Simulation summary

formula; space group; case; method; remark; result; expt.
Al2STe2; #44; -; PBEsol+SOC; -; theoretical smallest direct gap 2.293 eV; -
Nb3VAu4; #139; -; DFT-PBEsol; -; bulk modulus 192 GPa; -
1T-hafnium diselenide; -; under 3 GPa pressure; rev-vdW-DF2; doubtful: the gap is so narrow that the bands may be crossed or inverted; theoretical band gap 0.1 eV; HfSe2 (P-3m1) at ambient pressure: band gap 1.1 eV
Pb3Hg3SeTe5; Pmm2; -; PET-OMat-S+D3(BJ) (machine-learned potential); without LO-TO splitting; highest zone-center phonon 138 cm⁻¹; -
K4InI3Br2; #12; uniaxial strain ε = +2% along [010]; DFT-HSE06; -; theoretical smallest direct gap 3.435 eV; -
CuVN2; #166; -; PET-OMAD-S (machine-learned potential); -; formation energy -0.3 eV per atom; -
BiAsO4; Pbcn; -; DFT-PBEsol; -; "mean electronic relative permittivity 5.381; long-wavelength refractive index (mean over directions) 2.320"; BiAsO4 (tetrarooseveltite, scheelite type, I41/a): refractive index 2.2 (at 589 nm, mean index)
lithium peroxide (LiO); #71; -; DFT-PBEsol; -; volume 8 Å³ per atom; LiO (P63/mmc): volume 8.37 Å³/atom (diffraction)
As4O2SeS3; #1; -; rVV10; -; bulk modulus 20 GPa; -
Mo6AlSn; Pm-3; -; DFT-PBEsol; -; formation energy -0.1 eV per atom; -
Ag2Ga2SSe3; #5; -; DFT-HSE06; -; "lattice constant a 12.35 Å; lattice constant b 6.003 Å; lattice constant c 5.923 Å; density 5.347 g/cm³; mean distance to the nearest neighbour 2.412 Å; β of the conventional cell 118.0 °"; -
Mg2HgZnSeTe3; Cm; -; SOGGA; -; electron effective mass 0.06 electron masses; -
Sr2CuGa3; #187; -; DFT-r2SCAN; -; "density 4.973 g/cm³; mean distance to the nearest neighbour 2.774 Å; lattice constant a 4.282 Å; lattice constant c 9.420 Å; mean distance from the Cu site to its 3 nearest neighbours 2.472 Å"; -
SrPb5Te6; C2/m; +4.5% biaxial strain in the (010) plane; DFT-r2SCAN; -; "lowest optical phonon at the zone centre (negative if imaginary) -51.72 cm⁻¹; mean electronic relative permittivity 15.81; long-wavelength refractive index (mean over directions) 3.976"; -
BaMgAsF; #129; -; DFT-HSE06; -; volume 23 Å³ per atom; -
KLiCu2Br4; I222; +0.5% uniaxial strain along [010]; PBEsol+D3; -; volume 24 Å³ per atom; -
Be4Si3CN8; #5; -; DFT-r2SCAN; without LO-TO splitting; highest zone-center phonon 1050 cm⁻¹; -
CaMgTl2Cl6; #148; -; DFT-r2SCAN; -; theoretical band gap 4.8 eV; -
gallium(III) oxide (Ga2O3); #58; -; DFT-HSE06; -; volume 15 Å³ per atom; Ga2O3 (C2/m): volume 10.44 Å³/atom (273 K, diffraction)
LiSrIrH6; #216; -; DFT-PBEsol; -; formation energy -0.6 eV per atom; -
Zr3Mo; #71; -; DFT-HSE06; without LO-TO splitting; highest zone-center phonon 206 cm⁻¹; -
SbTeCl; C2/m; -; DFT (LDA); without LO-TO splitting; highest zone-center phonon 190 cm⁻¹; -
ZrIrCoAl; #216; -; SCAN; -; magnetic moment 0.2 μB per atom; -
TiRhCuGa; F-43m; -; BEEF-vdW; -; lowest optical phonon at the zone centre (negative if imaginary) 113.2 cm⁻¹; -
BaMnWO6; P312; +2% uniaxial strain along [11-20], other dimensions held; WC; -; magnetic moment 0.3 μB per atom; -
Ba2Ag5YSe5S; Cm; -; SevenNet-0 (machine-learned potential); -; bulk modulus 43 GPa; -
Ba2AlTaO6; Fm-3m; -; DFT (LDA); -; volume 12 Å³ per atom; -
CsCl-type CoGa; -; under 3 GPa pressure; PET-OMAD-S (machine-learned potential); without LO-TO splitting; highest zone-center phonon 246 cm⁻¹; -
Cd4GeS5; #139; -; DFT-PBEsol; -; formation energy -0.5 eV per atom; -
Na2ZnSnSe2S2; #5; -; DFT-r2SCAN; doubtful; hole mass (harmonic mean over directions) 1.556 m_e; -
Ti2SiO6; #162; -; DFT-PBEsol; -; volume 9 Å³ per atom; -
CsGaBr3; #12; -; DFT-r2SCAN; -; "lowest optical phonon at the zone centre (negative if imaginary) 28.19 cm⁻¹; mean electronic relative permittivity 2.850; long-wavelength refractive index (mean over directions) 1.688"; -